Calculated properties

hybrid DFT (HSE06) gives UPtP2 (P4/nmm) a calculated Eg of 0.0 eV. hybrid DFT (HSE06) predicts that BaLaFeSnO6 (Pc) (ferromagnetically ordered) has a calculated Eg of 3.1 eV. hybrid DFT (HSE06) predicts that ordered GaP0.8Sb0.2 (R3m) has a calculated Eg of 0.6 eV. r2SCAN+rVV10 predicts that MnGeO2 (Cmc21) (-2% biaxial strain in the (010) plane) has a calculated Eg of 1.4 eV. hybrid DFT (HSE06) predicts that KAsSe3 (Immm) (fixed KAsS3 cell) has a calculated Eg of 0.7 eV. HISS gives Pd5Ag (C2/m) (+1% (001) biaxial strain) a calculated Eg of 0.0 eV. DFT (PBEsol) gives Ti2W10Al3Cu (Fmm2) (+3% (001) biaxial strain) a calculated Eg of 0.0 eV. hybrid DFT (HSE06) predicts that InB4P4Sb (R3m) has a calculated Eg of 0.0 eV. revTPSS predicts that MoW (P4/nmm) has a calculated Eg of 0.0 eV. hybrid DFT (HSE06) gives Cd2ZnSe3 (P3m1) a calculated Eg of 1.7 eV. Measurements on Cd2ZnSe3 (alloy, P63mc) find a band gap of 1.99 eV (295 K, photoluminescence). DFT (r2SCAN) predicts that iron monotelluride (Fm-3m) (fixed GaTe cell) has a calculated Eg of 0.0 eV. GW (G₀W₀@r2SCAN) predicts that CdHg3Mg4S2Se6 (Cm) has a calculated Eg of 1.1 eV. LAK predicts that Hf5VC6 (C2/m) has a calculated Eg of 0.0 eV. rev-vdW-DF2 predicts that SrMg2Hg2 (I4/mmm) has a calculated Eg of 0.0 eV. PBEsol+DMFT gives Cr3Si-type Mo3Al a calculated Eg of 0.0 eV. In experiments on Mo3Al (Pm-3n), the band gap is 0 eV (a metal, no gap). DFT (PBEsol) predicts that BaVMnP2 (I-4m2) (-1.5% (001) biaxial strain) (remark: doubtful) has a calculated Eg of 0.0 eV. r2SCAN+rVV10 predicts that BeCd3S2Se2 (R3m) has a calculated Eg of 1.3 eV. DFT (PBEsol) predicts that KFeO3 (Pm-3m) (fixed KOsO3 cell) has a calculated Eg of 0.0 eV. r2SCAN+D3(BJ) predicts that cinnabar-type mercury oxide (-1% [11-20] uniaxial strain) has a calculated Eg of 1.4 eV. When unstrained HgO (montroydite, Pnma) is measured, the band gap is 1.9 eV. TM predicts that Nb2Co8NiGa (P3m1) has a calculated Eg of 0.0 eV. hybrid DFT (HSE06) predicts that Mn4FeRu3Ni4Ga4 (P-43m) (+1.5% uniaxial strain along [111], other dimensions held) has a calculated Eg of 0.0 eV. GLLB-SC predicts that Ruddlesden-Popper Sr2TiO4 (I4/mmm) (+4.5% uniaxial strain along [110], other dimensions held) has a calculated Eg of 4.0 eV. In experiments on unstrained Sr2TiO4 (I4/mmm), the band gap is 3.52 eV (powder, 295 K, diffuse reflectance). DFT (r2SCAN) gives Mg4PtRh (Cmmm) a calculated Eg of 0.0 eV. DFT (PBEsol) gives IrAu3 (Pm-3m) a calculated Eg of 0.0 eV. r2SCANh predicts that pyrophyllite dehydroxylate (Al2Si4O11) has a calculated Eg of 5.9 eV. v2-sregTM predicts that In3Bi3Se7S (R3m) has a calculated Eg of 0.0 eV. vdW-DF-C09 gives CsIrF6 (R-3m) (+1.5% [0001] uniaxial strain) a calculated Eg of 0.0 eV. r2SCAN+D3(BJ) predicts that ZrPt2SSe5 (P3m1) (remark: doubtful: the gap is so narrow that the bands may be crossed or inverted) has a calculated Eg of 0.1 eV. evGW@r2SCAN predicts that Ba2SrWO6 (C2/m) has a calculated Eg of 5.1 eV. WC gives WNi4 (I4/m) a calculated Eg of 0.0 eV. MN15-L predicts that Zr2IrNi3Si4 (P-4m2) ((001)-plane biaxial strain: +1%, cell clamped out of plane) has a calculated Eg of 0.0 eV. MS-B86bl gives Au4B (R-3m) a calculated Eg of 0.0 eV.